Computed values

Task: estimate the HSE06 result for indium oxide (space group P6₃mc, hexagonal) (under an applied pressure of 12 GPa).
Answer: computed smallest direct gap 0.525 eV
In the lab, In2O3 (Ia-3) at ambient pressure shows an optical gap of 3.7 eV.

Q: What does MN15-L give for CoPd (space group R3̄m, rhombohedral) (under an applied pressure of 9 GPa)?
A: The net moment is 1.12 μB per atom.
In the lab, CoPd (Fm-3m) at ambient pressure shows a saturation moment per atom of 1.16 μB (extrapolated to 0 K and infinite field, magnetic induction).

Task: estimate the r2SCAN result for tantalum pentoxide (space group C2/m, monoclinic) (under uniaxial strain of +2.4% in the [001] direction, other dimensions fixed) (remark: doubtful: it relaxed to a cell whose proportions differ from the given one's by over 8%).
Answer: mean electron mass 0.76 electron masses

Q: What does vdW-DF-cx give for tetragonal strontium nickel tungstate (+1% uniaxial deformation along [001]) (remark: doubtful)?
A: The hole mass (harmonic mean over directions) is 0.778 m_e.

Task: estimate the rSCAN result for RbY₂TlSe₄ (space group P6̄m2, hexagonal).
Answer: energy of formation -1.82 eV per atom

Q: What does r²SCAN+SOC give for Zr₂TiCo₂Si₃ (space group Cmc2₁, orthorhombic) ((001) biaxial strain, ε∥ = +2%, ε⊥ = 0)?
A: The density of states within about 0.4 eV of the Fermi level is 0.754 states/eV per atom.

Task: estimate the r2SCAN result for HfSnS2Te2 (space group Imma) (-2.4% biaxial strain in the (001) plane).
Answer: density of states within about 0.4 eV of the Fermi level 0.266 states/eV per atom, energy relative to the unstrained cell 6.130 meV/atom and mean in-plane stress, positive in tension -1.483 GPa

Q: What does r²SCAN+rVV10 give for Co₃AgCu₂ (space group P3m1, trigonal) (remark: doubtful: it includes the strain energy of another functional's geometry)?
A: The energy of formation is 0.22 eV per atom.

Q: What does PBEsol give for ErPdAs2 (space group P4/nmm) (remark: not the ground state)?
A: The density of states within about 0.2 eV of the Fermi level is 2.301 states/eV per atom, the spin polarisation near the Fermi level is -71.21 % and the largest spin moment on one atom is 2.542 μB.

Q: What does r2SCAN give for Ga₃Al₂N₃Sb₂ (space group Cm, monoclinic)?
A: The density of states within about 0.2 eV of the Fermi level is 0.094 states/eV per atom.

Q: What does PBEsol give for VPt7 (space group Fm-3m) (remark: doubtful)?
A: The net moment is 0.15 μB per atom.

Q: What does HSE06 give for CoNiMn₂ (space group P6̄m2, hexagonal)?
A: The elastic constant C11 is 466.6 GPa, the elastic constant C12 is 244.3 GPa, the elastic constant C13 is 165.1 GPa, the elastic constant C33 is 515.6 GPa, the Poisson's ratio (Hill average) is 0.316 and the longitudinal speed of sound in a polycrystal is 6.920 km/s.

Task: estimate the SevenNet-l3i5 (machine-learned potential) result for In3Al3P2As4 (space group P3m1) (+1.5% biaxial strain in the (0001) plane).
Answer: volume 26.0 Å³ per atom

Q: What does v2-sregTM give for MgPt₄PdSb (space group P4/mmm, tetragonal) (under biaxial strain of +1.5% in the (001) plane)?
A: The density of states within about 0.2 eV of the Fermi level is 0.391 states/eV per atom.

Q: What does r²SCAN+rVV10 give for C₁₈H₁₂CuS₁₂ (space group P1̄, triclinic) (under biaxial strain of -0.75% in the (010) plane)?
A: The volume is 12.3 Å³ per atom.
In the lab, unstrained C18H12CuS12 (P-1) shows a volume of 12.90 Å³/atom (293 K, diffraction).

Q: What does PET-OMat-S (machine-learned potential) give for ScNi4In (space group F-43m)?
A: The volume is 13.6 Å³ per atom.

Task: estimate the DD-r²SCANH result for RbAgSiCl₆ (space group P312, trigonal) (under an applied pressure of 1 GPa).
Answer: onset of strong absorption (10 per μm) 8.220 eV, reflectance at 589 nm 5.624 %, refractive index at 589 nm 1.622, extinction coefficient at 589 nm 0.000, refractive index at 193 nm 1.788 and extinction coefficient at 193 nm 0.009

Q: What does DD-r²SCANH give for C₆H₆BIO₂ (space group P1̄, triclinic)?
A: The computed band gap is 5.99 eV.

Task: estimate the PBEsol result for HfSc₃Zn₂Al₆ (space group R3m, rhombohedral).
Answer: energy of formation -0.46 eV per atom

Q: What does PET-OMat-S (machine-learned potential) give for Ni₃FePt₄ (space group P4/mmm, tetragonal)?
A: The energy of formation is -0.14 eV per atom.

Q: What does HSE06 give for TaNbO5 (space group Cm)?
A: The shortest distance from O to its first shell of neighbours is 1.822 Å and the longest distance from O to its first shell of neighbours is 2.085 Å.

Q: What does MACE-MPA-0 (machine-learned potential) give for FePt₆Cu (space group I4/mmm, tetragonal)?
A: The bulk modulus is 233 GPa.

Task: estimate the TM result for MgSc₂Fe (space group P4/mmm, tetragonal) ((001) biaxial strain, ε∥ = +2%, ε⊥ = 0).
Answer: density of states within about 0.2 eV of the Fermi level 0.419 states/eV per atom, energy relative to the unstrained cell 8.225 meV/atom and mean in-plane stress, positive in tension 3.748 GPa

Q: What does PET-OMAD-S (machine-learned potential) give for Pt₄Cu₃Al (space group I4/mmm, tetragonal)?
A: The volume is 13.4 Å³ per atom.